Calculated properties

We ran r²SCAN on rhombohedral CaTl<sub>2</sub>MoWO<sub>8</sub> in R3m, #160 and found that its hole mass (harmonic mean over directions) is 1.232 m_e. We ran r²SCAN on rhombohedral Ba<sub>3</sub>Be<sub>3</sub>As<sub>2</sub>PH<sub>3</sub> in R3, #146 (+1.6% biaxial strain in the (10-10) plane) (remark: doubtful: two programs disagree under PBEsol) and found that its hole mass (harmonic mean over directions) is 0.824 m_e. We ran HSE06+D3 on C2H8N2 in P21/c (at 3 GPa) (remark: doubtful) and found that its hole mass (harmonic mean over directions) is 1.047 m_e. We ran rev-vdW-DF2 on monoclinic GeIBr<sub>2</sub> in C2/m, #12 and found that its hole mass (harmonic mean over directions) is 2.416 m_e. When orthorhombic Cs<sub>3</sub>NbO<sub>4</sub> in Imm2, #44 is calculated with mBJ (remark: doubtful), the hole mass (harmonic mean over directions) is 7.321 m_e. We ran HLE17 on orthorhombic C<sub>8</sub>O<sub>4</sub>S<sub>2</sub> in Pnnm, #58 (remark: doubtful) and found that its hole mass (harmonic mean over directions) is 1.884 m_e. We ran r²SCAN on monoclinic PbSi<sub>4</sub>C<sub>5</sub> in Cm, #8 and found that its hole mass (harmonic mean over directions) is 0.609 m_e. We ran vdW-DF2 on orthorhombic SnBrI in Pnma, #62 (remark: doubtful) and found that its hole mass (harmonic mean over directions) is 0.970 m_e. We ran r2SCAN+rVV10 on rhombohedral Sr<sub>2</sub>SnI<sub>6</sub> in R-3m, #166 and found that its hole mass (harmonic mean over directions) is 1.909 m_e. We ran rev-vdW-DF2 on rhombohedral Ge<sub>2</sub>S<sub>3</sub>H<sub>2</sub> in R-3, #148 (-0.75% biaxial strain in the (0001) plane) (remark: doubtful: two programs disagree under rev-vdW-DF2) and found that its hole mass (harmonic mean over directions) is 6.748 m_e. When monoclinic C<sub>14</sub>H<sub>8</sub>S<sub>2</sub> in P2<sub>1</sub>/c, #14 (at 2 GPa) is calculated with SCC-DFTB+LJ (tight binding), the hole mass (harmonic mean over directions) is 4.451 m_e. We ran vdW-DF-cx on Sc4SSe3Te2 in R3m and found that its hole mass (harmonic mean over directions) is 0.410 m_e. We ran PBEsol on monoclinic Sr<sub>3</sub>V<sub>2</sub>O<sub>8</sub> in C2, #5 (remark: doubtful) and found that its hole mass (harmonic mean over directions) is 2.038 m_e. We ran r²SCAN on monoclinic HfAsO<sub>4</sub>F in C2/m, #12 (remark: doubtful) and found that its hole mass (harmonic mean over directions) is 4.032 m_e. When tetragonal HgPb<sub>4</sub>S<sub>3</sub>Se<sub>2</sub> in I4/mmm, #139 is calculated with LAK, the hole mass (harmonic mean over directions) is 0.477 m_e. We ran TASK on rhombohedral YBO<sub>3</sub> in R-3c, #167 and found that its hole mass (harmonic mean over directions) is 1.774 m_e and its median energy of the optical transitions is 12.75 eV. We ran MS0 on cinnabar (HgS) in P3221 (+4.5% shear strain between [1-100] and [11-20]) and found that its hole mass (harmonic mean over directions) is 1.032 m_e. We ran r²SCAN on rhombohedral Rb<sub>2</sub>CaSe<sub>2</sub>O<sub>8</sub> in R-3m, #166 (-2.25% biaxial strain in the (0001) plane, other dimensions held) (remark: doubtful) and found that its hole mass (harmonic mean over directions) is 3.371 m_e. When trigonal BaSbAsO<sub>6</sub> in P312, #149 is calculated with HSE06 (remark: doubtful), the hole mass (harmonic mean over directions) is 2.817 m_e. When rhombohedral Cd<sub>6</sub>S<sub>5</sub>Te in R3, #146 (-0.5% uniaxial strain along [1-100]) is calculated with EV93, the hole mass (harmonic mean over directions) is 0.521 m_e. We ran r²SCAN on orthorhombic LaYO<sub>3</sub> in Imma, #74 (-2% biaxial strain in the (100) plane) (remark: doubtful) and found that its hole mass (harmonic mean over directions) is 1.170 m_e. When tetragonal ordered In<sub>0.25</sub>Al<sub>0.75</sub>P in P-4m2, #115 is calculated with r²SCAN, the hole mass (harmonic mean over directions) is 0.342 m_e. We ran PBEsol on trigonal HfMo<sub>2</sub>S<sub>8</sub> in P-3m1, #164 (remark: doubtful) and found that its hole mass (harmonic mean over directions) is 0.794 m_e. When monoclinic C<sub>7</sub>H<sub>5</sub>P in Pc, #7 (+1% uniaxial strain along [010], other dimensions held) is calculated with r²SCAN (remark: doubtful: the cell may not be fully relaxed), the hole mass (harmonic mean over directions) is 3.089 m_e. We ran r²SCAN on K2SiAsP in Ima2 and found that its hole mass (harmonic mean over directions) is 0.931 m_e. We ran SCAN on orthorhombic BiMoN<sub>3</sub> in Ama2, #40 (+1% uniaxial strain along [100]) and found that its hole mass (harmonic mean over directions) is 0.457 m_e. When orthorhombic ordered Sn<sub>0.2</sub>Ge<sub>0.2</sub>Si<sub>0.6</sub> in Imm2, #44 is calculated with r²SCAN, the hole mass (harmonic mean over directions) is 0.154 m_e. When monoclinic Sc<sub>5</sub>InN<sub>6</sub> in P2/m, #10 is calculated with PBEsol, the hole mass (harmonic mean over directions) is 0.418 m_e. We ran PBEsol on 36H-SiC in P3m1 (+2.25% shear strain between [0001] and [11-20]) (remark: doubtful: the result may have an error that comes from the set-up or the analysis) and found that its hole mass (harmonic mean over directions) is 1.149 m_e. Experiment gives unstrained SiC (6H, P63mc) a hole mass of 1 m_e. When cubic ZnTiF<sub>6</sub> in Fm-3m, #225 is calculated with PBEsol (remark: doubtful), the hole mass (harmonic mean over directions) is 1.196 m_e. We ran optB86b-vdW on monoclinic C<sub>2</sub>H<sub>3</sub>InClN in P2<sub>1</sub>/m, #11 (at 0.5 GPa) and found that its hole mass (harmonic mean over directions) is 0.114 m_e. We ran LDA (VWN) on tetragonal Bi<sub>2</sub>O<sub>2</sub>Se in I4/mmm, #139 (+2.25% shear strain between [001] and [100]) (remark: doubtful) and found that its hole mass (harmonic mean over directions) is 0.469 m_e. In the lab, unstrained Bi2O2Se (I4/mmm) shows a hole mass of 2.41 m_e (single crystal, longitudinal, ARPES).